In2GaSbAs2 (Imm2) was studied in PET-MAD-S 1.6 (machine-learned potential), where its mean atomic volume equals 28.6 Å^3/atom.
Within MACE-MPA-0 (machine-learned potential), Ta3Cr3C4 (P3m1) is found to have a mean atomic volume of 11.0 Å^3/atom.
Within DFT (PBE), SnWO5 (#26) (biaxially strained by -1.6% in the (100) plane) is found to have a strain energy per atom of 1.218 meV per atom and a mean biaxial stress (tension positive) of -0.329 GPa.
NiFe (#166) (+2% uniaxial strain parallel to [11-20]) was studied in DFT (PBE), where its total magnetic moment per atom equals 1.55 μB/atom. Experiment gives unstrained Fe0.5Ni0.5 (alloy, Fm-3m) a saturation moment per atom of 1.69 μB (experimental value quoted from Swartzendruber et al.).
TiTaRuCo (#99) (biaxially strained by +1% in the (110) plane) was studied in DFT (PBE), where its total magnetic moment per atom equals 0.40 μB/atom.
Within DFT (PBE), wurtzite AlN (P63mc) (remark: without LO-TO splitting) is found to have a highest optical phonon frequency at Γ of 706 cm^-1. Measurements on AlN (F-43m) find a highest zone-centre phonon of 646 cm⁻¹ (film, infrared spectroscopic ellipsometry).
Within SevenNet-l3i5 (machine-learned potential), Au4Ga4S3Se5 (P3m1) (remark: doubtful: it includes the strain energy of another functional's geometry) is found to have an E_form of -0.15 eV atom⁻¹.
Within DFT (PBE), Mg3FeAl9As5 (P-62m) is found to have an E_form of -0.18 eV atom⁻¹.
Within DFT (PBEsol), LuAl3O6 (#146) is found to have an electron band mass of 0.39 m0.
HfZrSnS6 (P3m1) was studied in PET-OMat-S+D3(BJ) (machine-learned potential), where its lowest zone-center optical phonon frequency (negative if imaginary) equals 24.53 cm^-1.
Pb2Zn3SeTe4 (#44) was studied in PET-MAD-S 1.6 (machine-learned potential), where its lowest zone-center optical phonon frequency (negative if imaginary) equals -31.93 cm^-1.
Ti5VO10 (#38) (biaxially strained by +1% in the (001) plane) was studied in DFT (PBEsol), where its longest V–neighbour distance in the first coordination sphere equals 2.140 angstrom and its lattice strain perpendicular to the (001) planes equals -1.284 %.
Within DFT (PBEsol), rock-salt rubidium chloride (#225) (biaxially strained by -3% in the (001) plane) (remark: without LO-TO splitting) is found to have a highest optical phonon frequency at Γ of 143 cm^-1. Measurements on RbCl (Fm-3m) find a highest zone-centre phonon of 118 cm⁻¹ (film, far-infrared transmission).
Within revTPSS, ScAg2In (#225) is found to have a mean atomic volume of 18.7 Å^3/atom. In experiments on ScAg2In (Fm-3m), the volume is 18.97 Å³/atom (diffraction).
Within DFT (PBEsol), Cd4HgS5 (Imm2) (+2% biaxial strain in the (001) plane) is found to have a mean atomic volume of 25.0 Å^3/atom.
Fe4Co (R-3m) (-3.6% biaxial strain in the (0001) plane, other dimensions held) was studied in DFT (PBEsol) (remark: doubtful), where its calculated energy gap equals 0.00 eV.
Within GW (G₀W₀@PBE), CuAu-ordered GaAlN2 (biaxially strained by +3% in the (110) plane) is found to have a calculated lowest direct bandgap of 3.642 eV.
Sr3Ni2O5 (Immm) was studied in PET-OMat-S (machine-learned potential) (remark: without LO-TO splitting), where its highest optical phonon frequency at Γ equals 546 cm^-1.
Within DFT (PBE), BaCaRu2O6 (#44) is found to have an E_form of -1.74 eV atom⁻¹.
Within DFT (PBEsol), rock-salt zinc monoxide (#225) is found to have a mean atomic volume of 9.7 Å^3/atom. Experimentally, ZnO (P63mc) has a volume of 11.90 Å³/atom (293 K, diffraction).
Pb2SSe (#123) (under 3 GPa) was studied in HSEsol, where its calculated lowest direct bandgap equals 0.479 eV. When PbS0.5Se0.5 (alloy, Fm-3m) at ambient pressure is measured, the band gap is 0.33 eV (300 K).
Within SevenNet-l3i5 (machine-learned potential), CdSn2Te3 (P-3m1) is found to have a mean atomic volume of 31.5 Å^3/atom.
Within DFT (PBEsol), LaCd3 (#225) (under 3 GPa) is found to have a density of states within about 0.2 eV of the Fermi energy of 0.403 states/eV per atom and a ⟨vF⟩ of 7.416 10⁵ m/s.
Within DFT (PBEsol), LaCuS2 (P21/c) (-1% uniaxial strain along [010]) is found to have an electron band mass of 0.47 m0.
Within PET-OMat-S (machine-learned potential), tungsten(VI) sulfide (#129) is found to have an E_form of -0.08 eV atom⁻¹.
orthorhombic calcium dichloride (#58) was studied in LAK, where its mean atomic volume equals 27.6 Å^3/atom. Experiment gives it a volume of 28.09 Å³/atom (diffraction).
titanium(IV) oxide (#227) (biaxially strained by -2.4% in the (001) plane) was studied in GFN1-xTB (tight binding), where its mean atomic volume equals 20.9 Å^3/atom. When unstrained TiO2 (P42/mnm) is measured, the volume is 10.39 Å³/atom (300 K, diffraction).
CaGa2P2 (#194) (biaxially strained by +2.4% in the (0001) plane) was studied in revPBE, where its mean atomic volume equals 23.0 Å^3/atom.
TaSi2C3 (P3m1) was studied in DFT (r2SCAN) (remark: doubtful: it includes the strain energy of another functional's geometry), where its E_form equals -0.17 eV atom⁻¹.
Within DFT (LDA), In4C2Ge (#160) (under 8 GPa) is found to have a calculated energy gap of 0.00 eV.
Within MS2, Sr2HfRuO6 (C2/m) is found to have a total magnetic moment per atom of 0.20 μB/atom.
In3Ga3WO12 (#146) (biaxially strained by -1% in the (0001) plane) was studied in DFT (PBE), where its mean atomic volume equals 11.7 Å^3/atom.